crystal & space group & case & experimental value & theory & result \\
\hline
Rb2NaSc7Al8F48 & R-3m & - & - & NEVPT2 & Cr³⁺ ⁴T2 band energy 1.72 eV; E(⁴T_1(F)) of Cr³⁺ 2.68 eV \\
Bi3Sb2Br2F13 & Cc & - & - & r2SCAN+rVV10 & formation energy -2.34 eV atom⁻¹ \\
beta-PbO2 & P4_2/mnm & - & volume 13.87 Å³/atom (diffraction) & DFT (r2SCAN) & V/N 14.2 A^3/atom \\
Hf2O(AsO4)2 & Cmce & - & - & hybrid DFT (HSE06) & calculated smallest direct band-gap energy Eg,dir 6.12 eV; calculated band gap in the presence of spin-orbit coupling 6.11 eV \\
Lu2ZrO5 & Cmcm & - & - & hybrid DFT (HSE06) & calculated bandgap 5.80 eV \\
Li2Si4O9 & C2/c & - & - & DFT (r2SCAN) & B0 65 GPa \\
monoclinic perovskite BiScO3 & - & - & - & DFT (r2SCAN) & formation energy -2.54 eV atom⁻¹ \\
CuAl3O6 & R3 & - & - & r2SCAN+U & V/N 8.8 A^3/atom \\
Hf2Se3 & Fddd & (001) surface & - & DFT (r2SCAN) & work function φ 4.02 eV \\
La4Ni3IrAl4 & Pm & - & - & r2SCAN+rVV10 & formation energy -0.59 eV atom⁻¹ \\
Cs11La13N2Se18S5 & Pm & - & - & DFT (r2SCAN) & formation energy -2.03 eV atom⁻¹ \\
Y4Te3S3 & R3m & - & - & HSE06+D3 & V/N 27.3 A^3/atom \\
CsAl2SbTe2(001) surface & P-4m2 & - & - & DD-RSH-CAM, as a correction to r2SCAN+rVV10 & DD-RSH-CAM ionization potential 2.00 eV; depth of the DD-RSH-CAM conduction band minimum below the vacuum level -0.08 eV \\
Sm4IrGa12 & Im-3m & - & - & DFT (r2SCAN) & formation energy -0.67 eV atom⁻¹ \\
Zr4VMo12SbO48 & P3 & - & - & hybrid DFT (HSE06) & calculated bandgap 2.00 eV \\
(CH4)3(S6) & R3 & - & - & r2SCAN+rVV10 & calculated bandgap 2.86 eV \\
Y6Mg5Si4 & Immm & - & - & DFT (r2SCAN) & density 3.48 g/cm3; energy above the convex hull of competing phases 161 meV/atom; energy of cohesion 3.87 eV atom⁻¹; DOS at EF 0.59 per eV per atom \\
NbS2 & I4/mcm & - & - & DFT (r2SCAN) & modulus of rigidity (G) 16 GPa; elastic modulus (E) 40 GPa \\
YBi3O6 & R3 & - & - & SCAN & calculated bandgap 2.86 eV \\
Ca5Mn11BeZnP12 & P1 & - & - & DFT (r2SCAN) & net magnetization 0.00 μB per atom \\
La8Mg4Ga2Ge2O23 & P1 & - & - & r2SCAN+U & net magnetization 0.00 μB per atom \\
Ir2MnSi & I4/mmm & - & - & DFT (r2SCAN) & net magnetization 0.00 μB per atom \\
Y2Th2UO10 & R-3m & - & - & hybrid DFT (HSE06) & calculated smallest direct band-gap energy Eg,dir 3.12 eV \\
Ni6Zn5Sb2 & R-3m & - & - & DFT (r2SCAN) & V/N 14.9 A^3/atom \\
Cr2C(111) surface & Pnnm & - & - & DFT (r2SCAN) & γ_surf 2.49 J/m^2 \\
PdReN2 & P6_3/mmc & - & - & DFT (r2SCAN) & B0 291 GPa \\
GaTeI & Pnnm & - & - & an optimally tuned hybrid with spin-orbit coupling & calculated bandgap 2.94 eV \\
BiGaS3 & Pm & - & - & hybrid DFT (HSE06) & calculated bandgap 2.68 eV \\
Nb16InPbSi6C8 & P-6m2 & - & - & DFT (r2SCAN) & net magnetization 0.00 μB per atom \\
SrTa2O6 & Pbcn & (010) surface & - & DFT (r2SCAN) & adsorption energy for NH3 bound to a cationic metal or metalloid centre -1.27 eV \\
Ca3YF9 & Pm-3m & - & - & r2SCAN+rVV10 & B0 100 GPa \\
CaIr2Al2 & I4/mmm & (104) surface & - & DFT (r2SCAN) & γ_surf 1.49 J/m^2 \\